DFT results

the MgNbN₂(10-12) surface (P6₃/mmc, hexagonal) was studied in DFT (r2SCAN), where its surface energy per unit area equals 2.05 J/m2.

La(HCO₂)₃ (R3m, rhombohedral) was studied in r2SCAN+rVV10, where its bulk modulus B equals 80 GPa.

Within DFT (r2SCAN), the Sc₁₁InAl₁₂N₂₄(11-1) surface (Pm, monoclinic) is found to have a surface energy per unit area of 1.85 J/m2.

ordered V₅Ge₁.₅Si₁.₅ (Fmm2, orthorhombic) was studied in DFT (r2SCAN), where its ΔHf equals -0.50 eV/atom.

Nb2Os (P42/mnm) was studied in DFT (r2SCAN), where its mean energy for a set of vacant lattice sites equals 2.91 eV.

An isolated As solute atom in Zr₄₈Si₁₅As (P1, triclinic) was studied in DFT (r2SCAN), where its solution energy E_sol of the solute equals -3.51 eV, its dopant solution energy at the solubility limit equals -0.18 eV, its dopant relaxation volume equals 0.3 Å³ and its solute-vacancy binding energy equals -0.02 eV.

SrAlSiH (P3m1, trigonal) was studied in DD-RSH-CAM with spin-orbit coupling, where its calculated band gap equals 1.14 eV. Experimentally, it has a band gap of 0.63 eV (powder, optical absorption).

β-HfNCl was studied in hybrid DFT (HSE06), where its calculated band gap equals 3.22 eV. When HfNCl (R-3m) is measured, the band gap is 3.5 eV (β, indirect, approximate).

the orthorhombic perovskite CaRuO₃(010) surface was studied in RPBE, where its H adsorption energy (RPBE) equals -0.69 eV, its RPBE adsorption energy of CH₃ equals 0.56 eV and its RPBE ΔΔE_ads (H − CH₃) equals -1.25 eV.

Within DFT (r2SCAN), the (10-11) surface of Ti2CSb (P63/mmc) is found to have a surface energy per unit area of 1.41 J/m2.

orthorhombic Sc₂W₃O₁₂ (element: O) was studied in DFT (r2SCAN), where its surface V_O formation energy equals 4.64 eV.

A neutral Mg vacancy defect (VMg) in MgB₉N (R-3m, rhombohedral) was studied in DFT (r2SCAN), where its E_vac (least electronegative species) equals 2.99 eV and its total magnetic moment change ΔM upon vacancy formation equals 0.83 Bohr magnetons.

Within r2SCAN+rVV10, Dy3InSe2 (P-3m1) is found to have a volume of 25.0 Å3/atom.

FeAs (P63/mmc) was studied in DFT (r2SCAN) (remark: another defect is cheaper), where its lowest antisite pair formation energy equals 2.96 eV.

Within DFT (r2SCAN), MgHf₃N (Pm-3m, cubic) is found to have a rigidity modulus of 67 GPa and a Young's modulus of 174 GPa.

CsPO₂NH (R-3, rhombohedral) was studied in DFT (r2SCAN), where its elongation of the Wulff shape equals 1.02, its equilibrium crystal shape (ECS) flatness equals 1, its area fraction of the dominant facet family in the Wulff shape equals 52 %, its surface energy weighted by Wulff facet area fractions equals 0.26 J/m2, its energy of formation of a 5 nm nanocrystal equals -1.648 eV/atom and its sphericity of the equilibrium crystal shape equals 0.922.

the Zr₄Co₂N(311) surface (Fd-3m, cubic) was studied in DFT (r2SCAN), where its surface energy per unit area equals 2.15 J/m2.

Within DFT (r2SCAN), the Mg₈Hg₈Zn₁₆SeS₃₁(11-1) surface (Cm, monoclinic) is found to have a surface energy per unit area of 0.47 J/m2.

Ba3ZnON2 (P4/mmm) was studied in DFT (r2SCAN), where its bulk modulus B equals 64 GPa.

The (100) surface of SrPrScO4 (P212121) was studied in DFT (r2SCAN), where its surface energy per unit area equals 1.13 J/m2.

the TiPtAl(0001) surface (P6₃/mmc, hexagonal) was studied in DFT (r2SCAN), where its E_vac − EF equals 3.63 eV.

Within DFT (r2SCAN), Y₂Ni₉Ga (Cmmm, orthorhombic) is found to have a bulk modulus B of 160 GPa.

Within DFT (r2SCAN), GdMg₂Cu₉ (P6₃/mmc, hexagonal) is found to have a rigidity modulus of 46 GPa and a Young's modulus of 122 GPa.

Within DFT (r2SCAN), Zn₂VO₄ (P4₁22, tetragonal) is found to have a volume of 10.6 Å3/atom.

Heusler MgNi₂In was studied in DFT (PBEsol), where its volume equals 14.2 Å3/atom.

orthorhombic YF₃ (Pnma, orthorhombic) was studied in DFT (r2SCAN), where its ΔHf equals -4.49 eV/atom. When it is measured, the formation enthalpy is -1718 kJ/mol (at 298 K).

Within DFT (r2SCAN), Hf₂N₂S (P-3m1, trigonal) is found to have a ΔHf of -2.00 eV/atom.

Sr₅Nb₅O₁₇ (Pnnm, orthorhombic) was studied in DFT (r2SCAN), where its rigidity modulus equals 66 GPa and its Young's modulus equals 167 GPa.

Within spin-polarised G0W0@r2SCAN (with PBEsol+U's spin-orbit coupling added), Fe₂TiO₅ (Cmcm, orthorhombic) (start: r²SCAN) is found to have a QP gap Eg (G0W0/r2SCAN, with spin-orbit interaction) of 2.84 eV, a conduction band edge spin splitting (r2SCAN+G0W0 with SOC) of 0.00 eV and an E(lowest empty d) − E_CBM (G₀W₀/r²SCAN + SOC) of 0.00 eV.

Within r2SCAN+U, scaled to measurement, ordered MgSe₀.₈S₀.₂ (Cmc2₁, orthorhombic) (ion: Mn2+) is found to have a Mn²⁺ emission energy (r2SCAN+U) of 2.381 eV.

Within DFT (r2SCAN), the In₂GeS(102) surface (I-42d, tetragonal) (remark: on (102), C next to In, H to Ge) is found to have an activation barrier Ea for dissociative adsorption of CH₄(g) calculated with the r2SCAN functional of 1.802 eV, an Ea(CH₄* dissociation, r2SCAN) of 1.92 eV, a r2SCAN TS energy for CH₄ dissociation relative to the gas-phase molecule and clean surface of 1.80 eV and a CH₄ dissociated-state energy with the fragments next to each other (r2SCAN meta-GGA) of 0.49 eV.

Y₂C₂Te (C2/c, monoclinic) was studied in hybrid DFT (HSE06), where its calculated band gap equals 0.00 eV.